Computed values

Crystal & Symmetry & System & Theory & Remark & Result & measured \\
\hline
β-GaAlO₃ & - & biaxially strained by +0.75% in the (001) plane & SevenNet-l3i5 (machine-learned potential) & - & energy difference ΔE with respect to the unstrained lattice 1.282 meV/atom; half-trace of the in-plane stress tensor (compression negative) 2.613 GPa & - \\
tetragonal Ca₅Ni₂Zn & I4/mcm, tetragonal & - & GGA-PBE & - & net magnetic moment μ 0.0 Bohr magnetons per atom & - \\
TiMo2TaTe8 & Pmm2 & - & rev-vdW-DF2 & - & formation enthalpy -0.3 eV/atom & - \\
cubic Ag₂O & Pn3̄m, cubic & - & r²SCAN & without LO-TO splitting & highest optical phonon frequency at Γ 551 1/cm & highest zone-centre phonon 540 cm⁻¹ (powder, 300 K, far-infrared absorption) \\
BiSbTe₃ & - & sheet & HSE06@PBE & - & theoretical bandgap energy 1.1 eV & - \\
cotunnite-type BaI₂ & - & uniaxial strain ε = +2.25% along [100] & PBE0 & - & theoretical bandgap energy 5.1 eV & - \\
orthorhombic Al₃PAs₂ & Imm2, orthorhombic & - & PET-OMAD-S (machine-learned potential) & - & lowest optical-branch frequency at the BZ center (negative for an imaginary mode) 86.66 1/cm & - \\
monoclinic LiCrS₂ & C2/m, monoclinic & biaxially strained by -1.6% in the (001) plane & HSE & - & maximum local spin moment 2.956 μ_B & unstrained LiCrS2 (P-3m1): ordered moment 2.26 μB (for Cr, powder neutron diffraction) \\
trigonal InAl₅P₆ & P3m1, trigonal & - & GGA-PBEsol & - & lowest optical-branch frequency at the BZ center (negative for an imaginary mode) 48.12 1/cm; mean high-frequency relative permittivity 8.682; orientationally averaged refractive index in the long-wavelength limit 2.946 & - \\
MoGeSi & I4mm & - & PET-MAD-S 1.6 (machine-learned potential) & - & V/N 14 Å3/atom & - \\
trigonal CoNi₅O₆ & P3̄m1, trigonal & biaxially strained by +2.4% in the (0001) plane & AM05 & - & V/N 9 Å3/atom & - \\
tetragonal Sr₂CaZr₃O₉ & P4/mmm, tetragonal & under 4.5 GPa pressure & CHGNet 0.3.0 (machine-learned potential) & - & V/N 14 Å3/atom & - \\
Pb2SrTi3O9 & Cmmm & at 4 GPa & PET-MAD-S 1.6 (machine-learned potential) & - & V/N 12 Å3/atom & - \\
AgGaSn & I4mm & - & GGA-PBEsol & doubtful & average v_F 10.71 10⁵ m/s & - \\
orthorhombic ZrCr₃N₄ & Cmmm, orthorhombic & - & GGA-PBE & - & net magnetic moment μ 1.0 Bohr magnetons per atom & - \\
GeI₂ & - & sheet & GGA-PBE & - & CBM depth below vacuum 3.9 eV & - \\